Computed values

We ran diffusion Monte Carlo on Na2MoO4 (space group Fd-3m, #227) (at the r²SCAN equilibrium geometry) and found that its E_coh is 4.79 eV per atom.
When Fe2BP3O12 (space group P63/m, #176) is calculated with HSE06+D3, the computed smallest direct band-gap energy Eg,dir is 4.22 eV.
When MnPSe3 (space group R-3) is calculated with vdW-DF-cx, the computed band gap Eg is 0.8 eV. When it is measured, the band gap is 2.5 eV.
When dimorphite (As4S3) (space group Pnma, #62) is calculated with r²SCANh, the C33 is 8.2 GPa, the C44 is 4.2 GPa and the C66 is 3.7 GPa.
We ran PBEsol on SrHI3O9 (space group P21/c, #14) and found that its atomic volume is 15 Å³ per atom.
When antifluorite Be2B is calculated with vdW-DF-cx, the polycrystalline shear modulus G is 113 GPa, the isotropic modulus of elasticity E is 268 GPa, the isotropic Poisson ratio ν is 0.186, the C11 is 257 GPa, the C12 is 84.7 GPa and the C13 is 84.7 GPa. As measured, Be2B (Fm-3m) has a shear modulus of 130 GPa (ceramic, contains BeO and BeB2 impurities, some porosity).
When perovskite KCoF3 is calculated with AM05 (remark: the highest polar mode's), the long-wavelength transverse optical (TO) phonon frequency is 409 cm^-1.
When Er (space group P63/mmc, #194) is calculated with LDA, the unit-cell edge length a is 3.444 Å and the unit-cell edge length c is 5.365 Å. Measurements on Er (P63/mmc) find a = 3.559, c = 5.585 Å (hcp, 297 K).
When delta-AuSn (space group P63/mmc) is calculated with vdW-DF3-opt2, the atomic volume is 23 Å³ per atom. In the lab, it shows a volume of 22.35 Å³/atom (diffraction).
We ran optB86b-vdW on TmPt2 (space group Fd-3m) and found that its heat of formation is -1.1 eV per atom.
We ran r²SCAN0 on zinc-blende InP (space group F-43m) and found that its long-wavelength transverse optical (TO) phonon frequency is 307 cm^-1. Experimentally, it has a zone-centre TO phonon of 304 cm⁻¹ (cubic).
When Nb2CAs MAX phase is calculated with LAK (remark: without LO-TO splitting), the highest-frequency Γ mode without LO–TO splitting is 582 cm^-1.
We ran B3LYP on wolframite-type FeWO4 (remark: in its own antiferromagnetic order) and found that its magnetization M is 0.0 Bohr magnetons per atom.
When Co2SiO4 (space group Pnma) is calculated with r2SCAN, the computed band gap Eg is 1.2 eV.
When IrGe (space group Pnma) is calculated with RPBE, the unit-cell edge length a is 5.631 Å, the lattice parameter b is 3.631 Å and the unit-cell edge length c is 6.372 Å. Measurements on it find a = 5.611, b = 3.49, c = 6.281 Å (diffraction, on the paper's own axes).
We ran RPBE on scheelite-type NaIO4 and found that its heat of formation is -0.5 eV per atom. Experimentally, it has a formation enthalpy of -429.28 kJ/mol (298 K).
When YPtSb (space group F-43m, #216) (at the r²SCAN equilibrium geometry) is calculated with mBJ, the computed band gap Eg is 0.5 eV. As measured, it has a band gap of 0.16 eV (high-temperature resistivity).
We ran PBEsol on Sc2Al (space group P63/mmc, #194) and found that its unit-cell edge length a is 4.850 Å and its unit-cell edge length c is 6.086 Å. Experimentally, it has a = 4.888, c = 6.166 Å (Ni2In type, powder, X-ray diffraction).
When (NH4)6Sb4(SO4)3F12 (space group P3, #143) (at the r2SCAN+D4 geometry) is calculated with r2SCAN, the high-frequency dielectric constant is 2.55.
When zircon-type ErVO4 is calculated with vdW-DF3-opt2, the C33 is 319 GPa, the C44 is 47.8 GPa and the C66 is 19.5 GPa. Measurements on it find a C33 of 313 GPa (Brillouin scattering), a C44 of 50.1 GPa (Brillouin scattering) and a C66 of 17.7 GPa (Brillouin scattering).
We ran HSE06+D3 on marcasite-type RuAs2 (space group Pnnm, #58) and found that its computed smallest direct band-gap energy Eg,dir is 1.63 eV.
When InSb2Se4Br (space group C2/m, #12) is calculated with B3LYP (remark: it relaxed far from the starting structure), the computed band gap Eg is 2.1 eV. When InSb2Se4Br (C2/m) is measured, the band gap is 1.35 eV (UV-vis diffuse reflectance).
We ran HSE06 on defect chalcopyrite HgGa2Se4 (space group I-4, #82) (based on the r²SCAN-rVV10 crystal structure) and found that its computed smallest direct band-gap energy Eg,dir is 1.90 eV. Experimentally, it has a smallest direct gap of 1.95 eV (thiogallate, 300 K, optical).
When beta-RuP4 (space group P-1, #2) is calculated with BEEF-vdW, the heat of formation is -0.4 eV per atom.